Simulation summary

La3GeS2(0 0 1) slab (Immm, #71), film thickness 6.3 Å | r²SCAN+SOC | work function 2.12 eV
Ta8V (I4/mmm, #139) | r²SCAN+SOC | density of states within about 0.4 eV of the Fermi level 1.405 states/eV per atom
Rb2AgCl7 (C2/m, #12), neutral Cl vacancy (V(Cl)) (next to 2 Cl), 40-atom supercell | hybrid DFT (HSE06) | net spin moment of the cell 1 μB | largest spin moment on one atom 0.427 μB
Mg4In3Ga2 (C2/m) | MS-B86bl (remark: doubtful: it includes the strain energy of another functional's geometry) | formation energy -0.11 eV per atom
PdIn2(0 1 0) slab (Fddd, #70), film thickness 4.9 Å | DFT-PBEsol | work function 4.26 eV
Al6P2AsSb3 (P3m1), Se substituting for Sb (site 1 of 3), 1 in 12 | hybrid DFT (HSE06) | calculated widest gap near the Fermi level 0.783 eV | calculated gap between filled and empty levels 0.000 eV
Sc2In2S (R-3m, #166) | hybrid DFT (HSE06) | density of states within about 0.2 eV of the Fermi level 0.496 states/eV per atom
Zr2SbP (P63/mmc), Hf substituting for Zr, 1 in 16 | DFT (r2SCAN) | lattice constant a 3.843 Å | lattice constant c 13.30 Å | mean distance from the doped site to its 3 nearest neighbours 2.586 Å | change in volume per atom -0.212 %
Co3Pt2Al, (110)-oriented slab, ~8 Å thick ({110} of the parent tetragonal lattice) | BLYP | magnetic moment 0.78 μB per atom
Zr2BTe(11-20) slab (P63/mmc, #194), film thickness 9.0 Å | DFT (r2SCAN) | surface energy 1.73 J/m²
alpha-tellurium(IV) oxide (P41212, #92), Sc at the Te position (Sc(Te)), sublattice concentration 1/16 | HISS | calculated widest gap near the Fermi level 4.189 eV | calculated gap between filled and empty levels 0.000 eV | net spin moment of the cell 1 μB | largest spin moment on one atom 0.104 μB; vs measured: undoped TeO2 (α, P41212): optical gap 3.75 eV
Ti3V, (110)-oriented slab, film thickness ~11 Å | hybrid DFT (HSE06) | work function 3.23 eV
Hf4Zr2VSb2 (Amm2) | DFT (LDA) | density of states within about 0.4 eV of the Fermi level 0.813 states/eV per atom
La5Pd2Au (I4/mcm, #140), neutral Pd vacancy (V(Pd)), 32-atom supercell | DFT (r2SCAN) | mean outward shift of the defect site's first shell of neighbours 0.031 Å | largest shift of a host atom 0.431 Å
zinc-blende CdS (F-43m), Fe substituting for Cd, 1 in 16 | PBEsol+U | net spin moment of the cell 4.029 μB | largest spin moment on one atom 3.423 μB
Fe2PtPdNi2 (P4/mmm), (110) surface, 11.1 Å film | EAM (force field) | surface energy 2.02 J/m²
cotunnite-type calcium difluoride, Na at the Ca position (Na(Ca)), sublattice concentration 1/8 | hybrid DFT (HSE06) (remark: doubtful: it includes the strain energy of another functional's geometry) | substitution energy 7.91 eV
La2Rh3Zn (R-3m, #166) | DFT (r2SCAN) | lattice constant a 5.736 Å | lattice constant c 11.95 Å
La2PbI2 (P-3m1), sheet, 1 layer | DFT (LDA) | electron affinity 4.53 eV
Zr4Co7Ge6 (Im-3m, #229), Mn at the Zr position (Mn(Zr)), dopant: Mn, 25% | DFT (r2SCAN) | spin polarisation near the Fermi level 2.49 % | largest spin moment on one atom 4.015 μB
Mo3Te4 (R-3, #148), Ag at the Mo position (Ag(Mo)), sublattice concentration 1/12 | DFT (r2SCAN) | substitution energy 1.55 eV
Nb4AuSiC2 (P-6m2, #187) | hybrid DFT (HSE06) | density of states within about 0.4 eV of the Fermi level 0.368 states/eV per atom
LaTiNbO6 (C2), F substituting for O (site 2 of 6), 1 in 24 | SOGGA (remark: doubtful: it includes the strain energy of another functional's geometry) | substitution energy 0.36 eV
InAl3P2Sb2 (R3m), (11-20) surface, 6.3 Å film | DFT-PBEsol | surface energy 0.67 J/m²
MgSc2Zn (Fm-3m, #225) | DFT-PBEsol | density of states within about 0.2 eV of the Fermi level 1.035 states/eV per atom | mean Fermi velocity 2.473 10⁵ m/s | shear modulus (Hill average) 37.93 GPa | Young's modulus (Hill average) 95.15 GPa | elastic constant C11 88.07 GPa | elastic constant C12 52.76 GPa
LaY2Lu3O9 (Cm), neutral Lu vacancy (site 2 of 3), 30-atom cell, from the pure elements | MACE-MPA-0+D3(BJ) (machine-learned potential) | formation energy 12.99 eV
Sc2SiS (Cmcm), neutral Sc vacancy (7-fold site), 32-atom cell | SOGGA | density of states within about 0.4 eV of the Fermi level 0.493 states/eV per atom
Zr2Pd9Cu (P4/mmm, #123), Hf at the Zr position (Hf(Zr)), sublattice concentration 1/4 | DFT (r2SCAN) | substitution energy -0.11 eV
Ba2CoB2O6 (C2/m), (100) surface, 8.3 Å film | DFT (r2SCAN) (remark: not the ground state) | electron affinity 1.41 eV
Ca2Ir2GeSi (P4mm, #99), neutral antisite Ir on the Ge sublattice (Ir(Ge)), vs. pure elements, 24 atoms/cell | MACE-MPA-0 (machine-learned potential) | formation energy 1.98 eV
MgHgS2(0 1 0) slab (Pmc21, #26), film thickness 21.0 Å | hybrid DFT (HSE06) | ionization energy 6.83 eV
AgInS2 (AIS) (Pna21, #33) | DFT (r2SCAN) | volume 24.7 Å³ per atom; vs measured: volume 24.22 Å³/atom (diffraction)